Calculated properties

Crystal & Symmetry & System & Method & Remark & Result & lab value \\
\hline
ordered YTa0.5Nb0.5O4 & P2 & under 8 GPa & PBE0@PBE & - & theoretical Eg 6.33 eV & - \\
ordered AlP0.5Sb0.5 & P3m1 & uniaxial strain ∥ [11-20]: -0.5% & GW (G0W0 from PBE) & - & theoretical Eg 1.05 eV & - \\
GeSnO2 & P4mm & at 2 GPa & r2SCAN+rVV10 & without LO-TO splitting & highest Γ-point phonon frequency 515 1/cm & - \\
RuNiGeSi & Pm & using the CoNiGeSi cell parameters & MS2 & doubtful & average DOS within approximately ±0.2 eV of the Fermi level 0.145 states/eV per atom & - \\
NaBaZrBiO6 & F-43m & - & vdW-DF-C09 & - & conduction-band effective mass 0.33 m_0 & - \\
InS & - & nanosheet, +4.5% uniaxial strain along the shortest lattice vector & WC & without LO-TO splitting & highest Γ-point phonon frequency 287 1/cm & - \\
delafossite PdCoO2 & R-3m & +2% biaxial strain in the (0001) plane & LAK & - & mean atomic volume 11.2 Å³/atom & - \\
W3TlO9 & P6mm & biaxially strained by -1.2% in the (10-10) plane & PBE & doubtful & E_strain 6.405 meV/atom & - \\
fcc Ti & - & - & r2SCAN & - & mean atomic volume 17.3 Å³/atom & Ti (P63/mmc): volume 17.64 Å³/atom (diffraction) \\
ordered Sn0.125Si0.875C & Pm & - & PET-MAD-S 1.6 (machine-learned potential) & - & E_form -0.13 eV atom⁻¹ & - \\
W2TaGeSi5 & Cm & - & PBE & - & volumetric mass density 9.805 g cm⁻³; ⟨dNN⟩ 2.647 Å; lattice constant a 8.683 Å; cell length b 3.263 Å; c 9.830 Å; lattice angle β of the conventional cell 112.1 deg & - \\
ordered Hg0.5Cd0.5Se & P3m1 & using the HgZnSe2 cell parameters & PET-OMat-S (machine-learned potential) & - & compression modulus 72 GPa & - \\
CoPt2Al2 & Imm2 & - & PBEsol & - & E_form -0.51 eV atom⁻¹ & - \\
AuGaAl & F-43m & on the lattice of CuGaAl & PBEsol & - & average DOS within approximately ±0.2 eV of the Fermi level 0.257 states/eV per atom; average Fermi velocity 12.16 10⁵ m/s; arithmetic mean of the Voigt and Reuss shear moduli 28.68 GPa; E_VRH 82.56 GPa; C11 252.3 GPa; C12 214.9 GPa & - \\
Sn6PbSi3 & Cm & -4.5% uniaxial strain along [100] & PBEsol & - & average DOS within approximately ±0.2 eV of the Fermi level 0.063 states/eV per atom; E_strain 15.93 meV/atom; longitudinal stress in uniaxial tension (+) or compression (−) -3.699 GPa & - \\
BP & - & sheet & r2SCAN & - & lowest zone-center optical phonon frequency (negative if imaginary) 310.3 1/cm & - \\
half-Heusler CoMnSb & F-43m & - & CHGNet 0.3.0 (machine-learned potential) & - & arithmetic mean of the Voigt and Reuss shear moduli 12.36 GPa; E_VRH 35.65 GPa; C11 135.6 GPa; C12 87.96 GPa; C44 7.70 GPa; Poisson's ratio (Voigt–Reuss–Hill average) 0.443 & - \\
Pd & - & under 3 GPa & PBE & - & mean atomic volume 15.2 Å³/atom & Pd (Fm-3m) at ambient pressure: volume 14.71 Å³/atom (diffraction) \\
Cd3V2O8 & Pmc21 & - & PBE+U & - & lattice constant a 7.016 Å; cell length b 5.463 Å; c 10.03 Å & - \\
AsF5 & I4/m & - & r2SCAN+D4 & - & mean atomic volume 12.6 Å³/atom & AsF5 (P63/mmc): volume 15.42 Å³/atom (diffraction) \\
La3ScO6 & R3 & - & PBE & - & E_form -3.33 eV atom⁻¹ & - \\
Cu & Fm-3m & - & r2SCAN & - & C44 91.27 GPa; Poisson's ratio (Voigt–Reuss–Hill average) 0.341; longitudinal wave velocity of the polycrystalline aggregate 5.077 km/s; shear sound speed (polycrystalline) 2.492 km/s; θD^el 369.3 K & C44 75.4 GPa (fcc), Poisson's ratio 0.343 (rolled), longitudinal speed of sound 4.62 km/s (ultrasonic), transverse speed of sound 2.27 km/s (298 K), Debye temperature 315 K (fcc, mean value) \\
ordered AgInSe0.5Te1.5 & C2 & biaxially strained by +2.4% in the (001) plane & PBEsol & - & E_strain 5.605 meV/atom; average in-plane stress (tensile positive) 1.236 GPa & - \\
NiAu3Pb2 & Pmna & - & PBE & - & largest atomic spin magnetic moment 0.320 μB & - \\